First-principles data

graphite (C) (P63/mmc), +1.2% shear strain between [11-20] and [0001] | LDA (remark: doubtful: the differences between the cells may be largely numerical noise or rounding; without LO-TO splitting) | highest optical phonon frequency at Γ 1616 cm-1 [experiment: unstrained C (hexagonal graphite, P63/mmc): highest zone-centre phonon 1588 cm⁻¹ (298 K, E1u mode, infrared-active, infrared reflectance)]
V₂GaN (R-3m, rhombohedral) | r²SCAN (remark: without LO-TO splitting) | highest optical phonon frequency at Γ 646 cm-1
Zr₃TiN₄O₂ (Amm2, orthorhombic) | r²SCAN | formation energy from the elements -2.3 eV atom⁻¹
strontium metasilicate (R-3, rhombohedral) | HSE06+BSE | n at 589 nm including e–h interaction 1.909 [experiment: SrSiO3 (monoclinic): refractive index 1.637 (at 589 nm, larger of two listed indices)]
calcium peroxide (Cmcm, orthorhombic), under biaxial strain of +3% in the (001) plane | GGA-PBEsol | atomic volume 15 Å^3/atom
zinc-blende aluminum phosphide (F-43m, cubic), (111) plane strained biaxially by +3%, remaining dimensions unchanged | optPBE-vdW | E(ε) − E(0) 22.39 meV/atom | average of the two in-plane principal stresses (tension taken as positive) 5.394 GPa
Mo₂GaC MAX phase | LDA | formation energy from the elements -0.2 eV atom⁻¹
HfSc₂B₆ (P6/mmm, hexagonal) | MACE-MPA-0 (machine-learned potential) (remark: without LO-TO splitting) | highest optical phonon frequency at Γ 744 cm-1
InAs (P4/nmm) | r²SCAN+D3(BJ) | computed band-gap energy 0.0 eV [experiment: InAs (F-43m): band gap 0.35 eV (bulk)]
rhombohedral lanthanum chromite | PBEsol+DMFT (remark: not the ground state) | largest local d moment surviving at long times in the paramagnet 2.869 Bohr magnetons | largest unscreened (instantaneous) d-shell local moment 3.020 Bohr magnetons
BaCaAuP (F-43m) | TM | formation energy from the elements -0.8 eV atom⁻¹
rubidium dibromoiodide (P6₃/mmc, hexagonal), at the lattice parameters of KIBr₂ | GGA-PBEsol (remark: without LO-TO splitting) | highest optical phonon frequency at Γ 217 cm-1
MgIn2Se4 (I-42m), -0.8% biaxial strain in the (110) plane | HSE06 | cell length a 5.807 Å | c lattice constant 11.85 Å | volumetric mass density 4.738 g/cm^3 | mean NN distance 2.586 Å | shortest Mg nearest-neighbour distance 2.581 Å | longest center-to-vertex distance in the Mg coordination polyhedron 2.583 Å
In₂AlGaB₂N₆ (P1, triclinic) | LDA (remark: doubtful: it includes the strain energy of another functional's geometry) | formation energy from the elements -1.0 eV atom⁻¹
cadmium thioaluminate (I4/m, tetragonal) | PET-OMat-S (machine-learned potential) | atomic volume 24 Å^3/atom [experiment: CdAl2S4 (I-4): volume 22.82 Å³/atom (diffraction)]
MgBeGeSiAs₄ (I-4, tetragonal) | GGA-PBEsol | K_0 68 GPa